{"formula": "potassium tellurate(IV)", "sg": "No. 147", "case": "-4.5% biaxial (0001) strain at constant perpendicular cell length", "xc": "GGA-PBEsol", "mean nearest-neighbour (NN) spacing [Å]": 2.124, "shortest O–neighbor distance in the first coordination shell [Å]": 1.870, "maximum first-shell O–neighbour separation r_max [Å]": 1.870}
{"formula": "TiCoGa5", "sg": "No. 123", "case": "+2% uniaxial strain parallel to [001]", "xc": "GGA-PBE", "V/N [Å³/atom]": 15.6}
{"formula": "MgZnO2", "sg": "R-3m", "case": "-2.4% uniaxial strain along [1-100]", "observed": "MgZnO2 (alloy, P63mc): band gap 4.5 eV (film)", "xc": "GGA-PBE", "theoretical direct gap Eg,dir [eV]": 2.963}
{"formula": "GeSi2C2Sn", "sg": "No. 8", "case": "-1% uniaxial strain parallel to [001]", "xc": "GGA-PBEsol", "density of states N(E) averaged over approximately EF ± 0.2 eV [states/eV per atom]": 0.099, "strain-induced change in total energy [meV/atom]": 0.653, "uniaxial tensile stress (negative in compression) [GPa]": -1.385}
{"formula": "W5Ge4Si6", "sg": "Cm", "xc": "GGA-PBEsol", "ΔHf [eV atom⁻¹]": -0.26}
{"formula": "ordered Cs0.5Rb0.5Cl", "sg": "No. 164", "case": "biaxial ε∥ = +3%, (0001) plane", "xc": "vdW-DF-cx", "V/N [Å³/atom]": 39.5}
{"formula": "zirconium(IV) chloride", "sg": "No. 13", "case": "-1% uniaxial strain parallel to [100]", "xc": "optB88-vdW", "remark": "doubtful", "directional harmonic mean hole mass ⟨1/mh*⟩⁻¹ [m0]": 1.562}
{"formula": "PbHfO3", "sg": "Amm2", "case": "+2.4% biaxial strain in the (100) plane, other dimensions held", "xc": "MACE-MPA-0 (machine-learned potential)", "strain-induced change in total energy [meV/atom]": 15.66, "average in-plane stress (σxx + σyy)/2 (tensile > 0) [GPa]": 6.483}